First-principles data

According to GGA-PBEsol, the neutral N vacancy (VN) (next to 3 In and 1 Sc) in monoclinic ScIn4AlN6 in C2, No. 5 (36-atom simulation cell, with respect to the elemental phases) has an energy of formation of 1.9 eV.
According to PET-OMat-S (machine-learned potential), cubic NiGe in P213, No. 198 has a V/N of 13 Å³/atom. Experiment gives NiGe (Pnma) a volume of 13.40 Å³/atom (diffraction).
At the GGA-PBEsol level, a (100)-oriented tetragonal GaMoO4F surface in P4/nmm, No. 129 (d_slab = 16.9 Å) shows a calculated minimum vertical band gap of 3.064 eV.
According to HSE, monoclinic Zn3CdHg2O6 in Cm, No. 8 has a CBM effective mass of 0.26 m0.
According to HISS, Cd replacing Ga (CdGa) in trigonal Sr2RuGa6 in P-3, No. 147 (1 of 18 replaced) has a DOS within ~0.4 eV of EF of 0.327 states/eV per atom.
According to HSE03, a neutral La-on-Cu antisite (LaCu) (6-fold site) in cubic LaCu7O12 in Im-3, No. 204 (simulation box of 40 atoms) has a DOS within ~0.4 eV of EF of 0.175 states/eV per atom.
According to PBEsol+DMFT, a (010)-oriented monoclinic FeTa2O6 surface in C2/m, No. 12 (d_slab = 5.6 Å) has a calculated Eg of 1.6 eV.
At the HSE level, orthorhombic Ca2Ga2O5 in Ima2, No. 46 shows a calculated largest energy gap near the Fermi level of 4.023 eV and a calculated electronic gap between occupied and empty levels of 4.023 eV.
At the HSE level, orthorhombic VGe3O8 in Immm, No. 71 shows a calculated Eg of 3.1 eV.
At the GGA-PBEsol level, a (100)-oriented monoclinic MgAg3ZnGa surface in P21/m, No. 11 (d_slab = 14.8 Å) shows a vacuum work function of 4.1 eV.
At the GGA-PBEsol level, RuPt5 in Amm2 shows a DOS within ~0.4 eV of EF of 1.577 states/eV per atom.
At the r²SCAN level, C replacing B (CB) in orthorhombic MnB in Cmcm, No. 63 (25% C-doped) shows a DOS within ~0.4 eV of EF of 0.392 states/eV per atom, a spin polarisation of the electronic states near the Fermi level of 4.88 %, a total magnetic moment per cell of 8.133 Bohr magnetons and a largest atomic spin magnetic moment of 2.185 Bohr magnetons.
At the optPBE-vdW level, a (010)-oriented orthorhombic CsK2Cl3 surface in Immm, No. 71 (d_slab = 9.8 Å) (remark: doubtful: it includes the strain energy of another functional's geometry) shows a surface energy σ of 0.2 J/m^2.
At the TASK level, a (010)-oriented orthorhombic Cs2TlSb surface in Imm2, No. 44 (d_slab = 9.4 Å) shows an electron affinity χ of 0.5 eV.
According to HSE12s, Br replacing Te (BrTe) (site 1 of 4) in trigonal Sn5Te7 in P-3m1, No. 164 (1 of 21 replaced) has a DOS within ~0.4 eV of EF of 0.453 states/eV per atom.
According to r²SCAN, tetragonal Rh2WO6 in P42/mnm, No. 136 has a V/N of 11 Å³/atom.
At the rMS-RPBEl level, a (100)-oriented orthorhombic Rb2GeClBr3 surface in Immm, No. 71 (d_slab = 12.9 Å) shows a calculated minimum vertical band gap of 1.632 eV.
According to PBE0, In replacing Si (InSi) in monoclinic Gd2Si2O7 in C2/m, No. 12 (1 of 6 replaced) has a total magnetic moment per cell of 41 Bohr magnetons and a largest atomic spin magnetic moment of 6.915 Bohr magnetons.
At the r²SCAN level, a neutral Pt interstitial (Pt_i) in tetragonal SrMg2PtGe in I4mm, No. 107 (simulation box of 25 atoms) shows a max. displacement of host atoms of 0.525 Å.
According to r²SCAN, tetragonal In4SiCS2 in I-42m, No. 121 has a transverse wave speed cT in a polycrystalline solid of 2.546 km/s and a Debye temperature from elastic wave velocities of 294.4 K.
According to HSE12s, a neutral Nb-on-Pd antisite (NbPd) (site 2 of 4) in tetragonal Hf2NbPd9 in P4/mmm, No. 123 (simulation box of 24 atoms) has a DOS within ~0.4 eV of EF of 0.400 states/eV per atom.
At the HSE level, I replacing Te (ITe) in trigonal HgZn3S3Te in P3m1, No. 156 (1 of 4 replaced) shows a calculated largest energy gap near the Fermi level of 1.094 eV and a calculated electronic gap between occupied and empty levels of 0.000 eV.
At the GGA-PBEsol level, the (10-10) surface of Sc3RuGa2Al3 in P-62m (22.9 Å film) shows a surface energy σ of 1.7 J/m^2.
According to r²SCAN, Ti replacing Sc (TiSc) in monoclinic LiSc2RuO6 in P21/c, No. 14 (1 of 8 replaced) (remark: not the ground state) has a total magnetic moment per cell of 11 Bohr magnetons and a largest atomic spin magnetic moment of 1.690 Bohr magnetons.
At the r²SCAN level, Sr2CaMgCl8 in Immm shows a V/N of 29 Å³/atom.
At the GGA-PBEsol level, tetragonal Nb8Pt in I4/mmm, No. 139 shows a lowest zone-center optical phonon frequency (negative if imaginary) of 103.0 cm⁻¹.
According to HSE12s, rhombohedral CaCu2Al in R3m, No. 160 has a calculated Eg of 0.0 eV.
According to PET-OMAD-S (machine-learned potential), a (11-20)-oriented rhombohedral Sr2AsI surface in R-3m, No. 166 (d_slab = 13.7 Å) has a surface energy σ of 0.6 J/m^2.
At the r²SCAN level, the (010) surface of Nb2NiAs in P21/m (7.2 Å film) shows a nearest-neighbor distance averaged over all atoms of 2.439 Å, a distance between the top and bottom atomic planes of the slab of 5.840 Å and a closest atom–atom distance of 2.271 Å.
According to HSE, a (110)-oriented tetragonal Ni2CuAl3 surface in P4/mmm, No. 123 (d_slab = 4.1 Å) has a vacuum work function of 4.8 eV.
According to r²SCAN, a (10-10) film of Nb4V2C3 (thickness ≈ 9 Å, indexed as {11-20} in the underlying hexagonal cell, Ta substituted for the outermost Nb) (remark: doubtful) has a vacuum work function of 3.5 eV.
According to r²SCAN, monoclinic Sb2OSSe in C2/m, No. 12 (remark: doubtful: it includes the strain energy of another functional's geometry) has an E_f of -0.7 eV per atom.